Calculated properties

Task: estimate the r2SCAN with spin–orbit coupling result for TiMnAs (Pnma).
Answer: magnetocrystalline anisotropy constant 0.080 MJ/m³, magnetic anisotropy energy (MAE) 0.022 meV per magnetic atom, μ₀H_a 0.37 T, hardness parameter κ 0.58 and theoretical limit of the magnetic energy product (BH)_max 60 kJ/m³

Task: estimate the HSE06 with spin–orbit coupling result for HfSiTe (P4/nmm).
Answer: undoped Seebeck coefficient at 300 K -1 μV K⁻¹

Task: estimate the r2SCAN+rVV10 result for Bi₂HgCs₅ (C2/c, No. 15).
Answer: principal component of the electric field gradient at the mercury site -42.1 ×10²¹ V/m², asymmetry parameter η of the Hg EFG tensor 0.61, Hg NQCC (absolute value) 394 MHz and highest nuclear quadrupole resonance frequency of mercury 209 MHz

Task: estimate the r2SCAN with spin–orbit coupling result for Al₃FeZn₂O₈ (R3̄m, No. 166).
Answer: μ_orb of Fe (spins ∥ c) 0.015 μ_B and orbital magnetic moment of iron with spins along the a axis 0.015 μ_B

Task: estimate the r2SCAN+rVV10 with HSE06 band edges result for cubic PbSe(100) on a monoclinic B₄C(010) substrate (remark: this method missed its lab check).
Answer: band offset CBM(film) − CBM(substrate) -2.14 eV

Q: What does r2SCAN with HSE06 band edges give for the Mn_Zn defect in BeZn₄S₅ (I4̄m2, No. 119) (site 4e, (x, y, z) = (0, 0, 0.2), μ limit with the lowest defect E_form) (remark: further charges may be stable)?
A: The defect formation energy at mid-gap is 0.16 eV.

Q: What does r2SCAN with spin–orbit coupling give for Pt₂RuCr (P4/mmm, No. 123)?
A: The μ₀H_a is 3.9 T, the hardness parameter κ is 2.41 and the theoretical limit of the magnetic energy product (BH)_max is 22 kJ/m³.

Q: What does r2SCAN+rVV10 with HSE06 band edges give for tetragonal BiOF(001) on a cubic GeTe(100) substrate (remark: this method missed its lab check)?
A: The band offset CBM(film) − CBM(substrate) is 0.62 eV.

Task: estimate the G0W0 from r2SCAN result for SnNiZr half-Heusler (with r2SCAN cell and atomic positions).
Answer: theoretical direct band gap 1.30 eV
Experiment gives it a smallest direct gap of 1.0 eV (half-Heusler, single crystal, optical reflectivity with Kramers-Kronig analysis).

Q: What does DFT-r2SCAN give for amorphous Fe87P13 (remark: a learned potential made the glass)?
A: The tensile modulus is 125.614 GPa.

Task: estimate the DFT-r2SCAN result for NaHF₂ (Pnnm, No. 58) (300 K).
Answer: thermal-conductivity-weighted median phonon lifetime 3.8 ps

Task: estimate the DFT-r2SCAN result for IrNi₃Ca₂As₄ (P4̄m2, No. 115).
Answer: principal component of the electric field gradient at the iridium site -12.0 ×10²¹ V/m² and asymmetry parameter η of the Ir EFG tensor 0.00